Simulation summary

crystal	space group	system	method	remark	result	experiment
Li5PO	P4/mmm	-	SCAN	-	reciprocal of the direction-averaged inverse hole effective mass 0.400 m0	-
Ta5V	Cmmm	+2.25% biaxial strain in the (010) plane	SevenNet-l3i5 (machine-learned potential)	without LO-TO splitting	highest phonon wavenumber at q = 0 (without LO–TO splitting) 217 1/cm	-
Al₂Br₂SSe	P1̄	-	DFT-LDA	doubtful: it relaxed to a cell whose proportions differ from the given one's by over 8%	computed band-gap energy 3.0 eV	-
In3AlS6	Cm	-	TASK	-	computed Eg^dir 1.700 eV	-
Lu6Al2O	Fm-3m	-	HSE03	without LO-TO splitting	highest phonon wavenumber at q = 0 (without LO–TO splitting) 335 1/cm	-
CdHgS₄Zn₂	P4̄2m	-	rev-vdW-DF2	-	volume per atom 23 Å3/atom	-
Y3RuAl3Sn2	P-62m	-	OFR2	-	near-Fermi-level density of states (DOS, window half-width ≈ 0.2 eV) 0.326 states/eV per atom	-
Au₅InSb	P4/mmm	-	r²SCAN+rVV10	-	volume per atom 20 Å3/atom	-
Ge₉PbSn₂	P3m1	-	r2SCAN meta-GGA	-	density 5.774 g/cm^3; avg. NN distance rNN 2.530 Å; unit cell dimension a 4.199 Å; c-axis length 20.68 Å; average nearest-neighbor distance at the 4-coordinate Pb site 2.676 Å	-
NiAs-type BaO	-	-	WC	doubtful: it includes the strain energy of another functional's geometry	formation energy per atom -2.5 eV per atom	BaO (Fm-3m): formation enthalpy -553.5 kJ/mol
H₂I₅In	P1	-	RS-DDH	-	computed band-gap energy 4.0 eV	-
H₂S₃SeY₂	Pm	+1.5% uniaxial strain along [010]	optB88-vdW	-	volume per atom 22 Å3/atom	-
GaInLi₂Se₄	I4̄	at 8 GPa	DFT-LDA	-	volume per atom 20 Å3/atom	-
BrClN₂Th₂	P4mm	-	r2SCAN meta-GGA	-	density 8.143 g/cm^3; avg. NN distance rNN 2.661 Å; mean Cl–neighbor distance (13 nearest neighbors) 3.379 Å; mean Br–neighbor distance (13 nearest neighbors) 3.436 Å	-
Al₅Ir₃	P2/m	-	rev-vdW-DF2	-	volume per atom 16 Å3/atom	-
Al₃Co₂Rh	P4/mmm	-	DFT (PBEsol)	-	volume per atom 12 Å3/atom	-
Au₅Ge	P1̄	-	DFT (PBEsol)	-	density 17.05 g/cm^3; avg. NN distance rNN 2.846 Å; mean Ge–neighbor distance (12 nearest neighbors) 2.893 Å	-
GaNb₂Sb₂Sn	P4̄m2	-	PET-OMat-S (machine-learned potential)	-	minimum optical phonon frequency ω_min at the Γ point (imaginary modes negative) 81.95 1/cm	-
AsGa₂InP₂	I4̄m2	at 3 GPa	DD-RSH-CAM	-	computed Eg^dir 1.766 eV	-
Cs2AgRhF6	Fm-3m	-	DFT (PBEsol)	-	isotropic Poisson ratio (VRH) 0.358; longitudinal wave velocity of the polycrystalline aggregate 3.571 km s⁻¹; polycrystalline transverse sound velocity 1.680 km s⁻¹; θD from the mean sound velocity 219.3 K	-
Ni₄ScSr₂YZn₂	C222	-	r2SCAN meta-GGA	-	minimum optical phonon frequency ω_min at the Γ point (imaginary modes negative) 57.96 1/cm	-
AlIn₄P₄Sb	Imm2	-	PET-OMAD-S (machine-learned potential)	-	VRH shear modulus G 27.23 GPa; E_Hill 71.21 GPa; isotropic Poisson ratio (VRH) 0.307; Vickers hardness (empirical model) 4.112 GPa; longitudinal wave velocity of the polycrystalline aggregate 4.568 km s⁻¹; polycrystalline transverse sound velocity 2.409 km s⁻¹	-
HfS₆Ti₂	R3̄	-	optB88-vdW	without LO-TO splitting	highest phonon wavenumber at q = 0 (without LO–TO splitting) 339 1/cm	-
Au₂CdSiTe₄	I4̄2m	-	PET-OMAD-S (machine-learned potential)	-	VRH shear modulus G 15.96 GPa; E_Hill 43.62 GPa; second-order elastic constant C11 68.62 GPa; second-order elastic constant C12 49.40 GPa; second-order elastic constant C13 47.72 GPa; second-order elastic constant C33 65.30 GPa	-
Tl2O2ClI	Pmm2	-	HSE06+D3(BJ)	-	volume per atom 23 Å3/atom	-
Ga₂InP₂Sb	Imm2	-	DFT (PBEsol)	-	θD from the mean sound velocity 298.4 K	-
AlAu₂Mg	P4/mmm	-	HSE06 hybrid DFT	-	minimum optical phonon frequency ω_min at the Γ point (imaginary modes negative) 50.70 1/cm	-
Al₂CoCuNi	P3m1	+4.5% shear strain between [0001] and [1-100]	r2SCAN meta-GGA	without LO-TO splitting	highest phonon wavenumber at q = 0 (without LO–TO splitting) 411 1/cm	-
GePdSr₂	Amm2	-	PET-MAD-S 1.6 (machine-learned potential)	-	volume per atom 29 Å3/atom	-
BiGaO₂S	P4mm	-	DFT-LDA	-	minimum optical phonon frequency ω_min at the Γ point (imaginary modes negative) 116.6 1/cm	-
ordered PbSe₀.₇₅Te₀.₂₅	Cmmm	-	r2SCAN meta-GGA	-	volume per atom 31 Å3/atom	-
C49 HfSi2	Cmcm	at 4 GPa	vdW-DF3-opt1	-	volume per atom 16 Å3/atom	HfSi2 (Cmcm) at ambient pressure: volume 16.23 Å³/atom (diffraction)